{"compound": "NaFeO2", "space_group": "P41212", "method": "DFT-PBE", "maximum local magnetic moment [μ_B]": 3.24, "μ_0M [T]": 0.00, "lowest energy among non-FM spin configurations, referenced to FM [meV per magnetic atom]": -610, "observed": "NaFeO2 (R-3m): saturation moment per atom = 1.25 μB (in a saturating field, pulsed-field magnetization to 25 T); NaFeO2 (β, Pna21): ordered moment = 4.2 μB (for Fe, 290 K)"}
{"compound": "Ruddlesden-Popper Ba2PbO4", "space_group": "I4/mmm", "system": "gap: HSE06, wavelength: 589, thickness: 500", "method": "r²SCAN with independent particles and HSE06's gap, where absorption reaches 1 per μm", "remark": "by direct transitions alone, 0.70 eV above the indirect gap", "optical absorption edge taken at α = 1 μm⁻¹ [eV]": 3.13}
{"compound": "Cs2AgMnTe4", "space_group": "I-4m2", "method": "r²SCAN+rVV10", "total magnetic moment per atom [μB per atom]": 0.0}
{"compound": "Zr2Co3Be", "space_group": "R-3m", "method": "DFT-r2SCAN", "total magnetic moment per atom [μB per atom]": 0.5}
{"compound": "BaLaCu2O4", "space_group": "I-42m", "method": "DFT-PBE", "total magnetic moment per atom [μB per atom]": 0.0}
{"compound": "BiF3", "space_group": "R-3", "method": "HSE06+D3", "enthalpy of formation [eV/atom]": -2.4, "observed": "BiF3 (phase not stated): formation enthalpy = -900 kJ/mol (298 K)"}
{"compound": "EuIrSnGe", "space_group": "Cmc21", "method": "DFT-r2SCAN", "maximum local magnetic moment [μ_B]": 6.76, "μ_0M [T]": 0.00, "spin polarization ratio at the Fermi energy (absolute value) [%]": 0.0, "lowest energy among non-FM spin configurations, referenced to FM [meV per magnetic atom]": -2}
{"compound": "Lu2O2Se", "space_group": "P-3m1", "method": "DFT-HSE06", "calculated bandgap [eV]": 3.1}